First-principles data

revPBE gives CsGeI3 in No. 160 (remark: it relaxed far from the starting structure) a calculated band gap of 2.04 eV. Experiment gives it a band gap of 1.6 eV. revPBE gives YbCd6 in No. 197 a lattice constant a of 16.026 Å. In the lab, it shows a = 15.638 Å (diffraction). revPBE+D3 gives LaCu2 in No. 191 a volume of 19.4 Å³/atom. As measured, it has a volume of 20.81 Å³/atom (diffraction). rVV10 predicts that K2CuIn3Se6 in No. 15 has a formation energy of -0.73 eV/atom. BEEF-vdW gives L10 TiRh a longitudinal speed of sound of 5.46 km/s, a transverse speed of sound of 2.39 km/s and a Debye temperature of 325 K. In experiments on TiRh (phase not stated), the Debye temperature is 383 K (calorimetric). r²SCAN-L gives TlBiTe2 in R-3m a lattice constant a of 4.556 Å and a lattice constant c of 24.050 Å. As measured, TlBiTe2 (R-3m) has a = 4.526, c = 23.12 Å (X-ray diffraction). r²SCAN+D3 predicts that wolframite-type MnMoO4 (remark: D3 may have made this false) has a formation energy of -2.19 eV/atom. As measured, MnMoO4 (C2/m) has a formation enthalpy of -1190 kJ/mol (298 K, thermochemical tables). B3LYP gives L12 YPt3 in No. 221 a lattice constant a of 4.163 Å. Experiment gives it a = 4.069 Å (X-ray diffraction). PBEsol-1/2 predicts that Ru2Ge3 in No. 116 (on the r2SCAN structure) has a calculated band gap of 0.88 eV. Experimentally, it has a band gap of 0.34 eV (high-temperature, thermal gap). MS2 predicts that Fe3Si in No. 225 has a volume of 10.7 Å³/atom. Experimentally, Fe3Si (Fm-3m) has a volume of 11.34 Å³/atom (diffraction). revPBE predicts that Li2B4O7 in I41cd has an elastic constant C33 of 40.7 GPa, an elastic constant C44 of 53.1 GPa and an elastic constant C66 of 53.0 GPa. In experiments on Li2B4O7 (I41cd), the C33 is 56.8 GPa (tetragonal (4mm), single crystal), the C44 is 57.8 GPa (single crystal, 298 K) and the C66 is 47.5 GPa (single crystal, 298 K). PBE0 gives Ba4Ga4SnSe12 in No. 114 a formation energy of -1.37 eV/atom.